First-principles data

| Formula | Symmetry | Case | experiment | Functional | Remark | Result |
|---|---|---|---|---|---|---|
| KH (potassium hydride) | Fm-3m, cubic | - | - | PBEsol | - | polycrystalline shear modulus in the Voigt-Reuss-Hill approximation 11.17 GPa; Hill-averaged Young's modulus 26.79 GPa; single-crystal elastic constant C11 32.20 GPa; single-crystal elastic constant C12 6.17 GPa; single-crystal elastic constant C44 10.08 GPa |
| scheelite-type barium tungstate | I41/a, tetragonal | - | - | PBEsol | - | polycrystalline shear modulus in the Voigt-Reuss-Hill approximation 25.14 GPa; Hill-averaged Young's modulus 66.58 GPa; single-crystal elastic constant C11 98.06 GPa; single-crystal elastic constant C12 59.60 GPa; single-crystal elastic constant C13 44.16 GPa; single-crystal elastic constant C33 83.23 GPa |
| TaAs (tantalum arsenide) | I41md, tetragonal | - | - | PET-OMAD-S (machine-learned potential) | - | polycrystalline shear modulus in the Voigt-Reuss-Hill approximation 91.01 GPa; Hill-averaged Young's modulus 233.5 GPa; single-crystal elastic constant C11 288.5 GPa; single-crystal elastic constant C12 156.6 GPa; single-crystal elastic constant C13 126.9 GPa; single-crystal elastic constant C33 231.9 GPa |
| Ga3NP2 | P3m1 | - | - | PET-OMAD-S (machine-learned potential) | - | polycrystalline shear modulus in the Voigt-Reuss-Hill approximation 48.77 GPa; Hill-averaged Young's modulus 125.2 GPa; single-crystal elastic constant C11 160.6 GPa; single-crystal elastic constant C12 61.43 GPa; single-crystal elastic constant C13 55.19 GPa; single-crystal elastic constant C33 203.7 GPa |
| cubic antiperovskite Na3OI | - | - | - | MACE-MPA-0 (machine-learned potential) | - | polycrystalline shear modulus in the Voigt-Reuss-Hill approximation 26.43 GPa; Hill-averaged Young's modulus 63.04 GPa; single-crystal elastic constant C11 59.82 GPa; single-crystal elastic constant C12 21.36 GPa; single-crystal elastic constant C44 32.71 GPa; Poisson's ratio νH in the Hill approximation 0.193 |
| Au2Bi | Fd-3m, cubic | - | - | PET-OMAD-S (machine-learned potential) | - | polycrystalline shear modulus in the Voigt-Reuss-Hill approximation 25.21 GPa; Hill-averaged Young's modulus 70.67 GPa; single-crystal elastic constant C11 147.5 GPa; single-crystal elastic constant C12 106.3 GPa; single-crystal elastic constant C44 28.87 GPa; Poisson's ratio νH in the Hill approximation 0.402 |
| cubic BAs | F-43m | - | shear modulus = 128 GPa (cubic), Young's modulus = 388 GPa (cubic, single crystal), C11 = 285 GPa (cubic, single crystal, 298 K), C12 = 79.5 GPa (zinc blende, single crystal, from C11 and literature bulk modulus), C44 = 173 GPa (single crystal, 295 K, picosecond interferometry) | PBEsol | - | polycrystalline shear modulus in the Voigt-Reuss-Hill approximation 128.0 GPa; Hill-averaged Young's modulus 294.7 GPa; single-crystal elastic constant C11 277.0 GPa; single-crystal elastic constant C12 72.86 GPa; single-crystal elastic constant C44 148.8 GPa; Γ-point frequency of the computational cell's topmost phonon branch 729.5 cm-1 |
| B2 CoGa | Pm-3m, cubic | - | - | MACE-MPA-0 (machine-learned potential) | - | polycrystalline shear modulus in the Voigt-Reuss-Hill approximation 76.39 GPa; Hill-averaged Young's modulus 200.5 GPa; single-crystal elastic constant C11 241.3 GPa; single-crystal elastic constant C12 146.1 GPa; single-crystal elastic constant C44 104.9 GPa; Poisson's ratio νH in the Hill approximation 0.312 |
| PdMg | P4/mmm, tetragonal | - | - | SevenNet-0 (machine-learned potential) | doubtful: it relaxed to a cell whose proportions differ from the given one's by over 8% | polycrystalline shear modulus in the Voigt-Reuss-Hill approximation 19.97 GPa; Hill-averaged Young's modulus 55.90 GPa; Poisson's ratio νH in the Hill approximation 0.400; longitudinal wave velocity of the polycrystalline aggregate 4.222 km/s; polycrystalline shear wave velocity 1.726 km/s; Debye temperature derived from elastic moduli 229.9 K |
| γ-titanium aluminide | - | 8 GPa | TiAl (γ, P4/mmm) at ambient pressure: shear modulus = 75.7 GPa (298 K), Young's modulus = 175 GPa | PET-OMAD-S (machine-learned potential) | - | polycrystalline shear modulus in the Voigt-Reuss-Hill approximation 71.97 GPa; Hill-averaged Young's modulus 183.5 GPa; single-crystal elastic constant C11 212.7 GPa; single-crystal elastic constant C12 78.38 GPa; single-crystal elastic constant C13 111.5 GPa; single-crystal elastic constant C33 197.8 GPa |
| wurtzite zinc oxide | - | under biaxial strain of +1% in the (0001) plane | unstrained ZnO (P63mc): shear modulus = 47 GPa, Young's modulus = 127 GPa (ceramic, 298 K, extrapolated to zero porosity), C11 = 210 GPa (single crystal), C12 = 121.1 GPa (single crystal, 300 K); unstrained ZnO (zincite, P63mc): C13 = 105.1 GPa (single crystal, 298 K) | PBEsol | - | polycrystalline shear modulus in the Voigt-Reuss-Hill approximation 40.23 GPa; Hill-averaged Young's modulus 110.2 GPa; single-crystal elastic constant C11 200.6 GPa; single-crystal elastic constant C12 121.4 GPa; single-crystal elastic constant C13 106.3 GPa |
| rock salt lithium bromide | - | - | shear modulus = 15.02 GPa (NaCl structure, polycrystal, 298 K, Voigt-Reuss-Hill average of single-crystal constants, from single-crystal elastic constants), Young's modulus = 37.67 GPa (NaCl structure, polycrystal, 298 K, Voigt-Reuss-Hill average of single-crystal constants, from single-crystal elastic constants), C11 = 39.4 GPa (300 K), C12 = 18.8 GPa (rock salt, single crystal), C44 = 19.1 GPa (single crystal, 298 K) | PET-OMAD-S (machine-learned potential) | - | polycrystalline shear modulus in the Voigt-Reuss-Hill approximation 19.05 GPa; Hill-averaged Young's modulus 47.11 GPa; single-crystal elastic constant C11 53.88 GPa; single-crystal elastic constant C12 17.79 GPa; single-crystal elastic constant C44 19.74 GPa; Γ-point frequency of the computational cell's topmost phonon branch 211.0 cm-1 |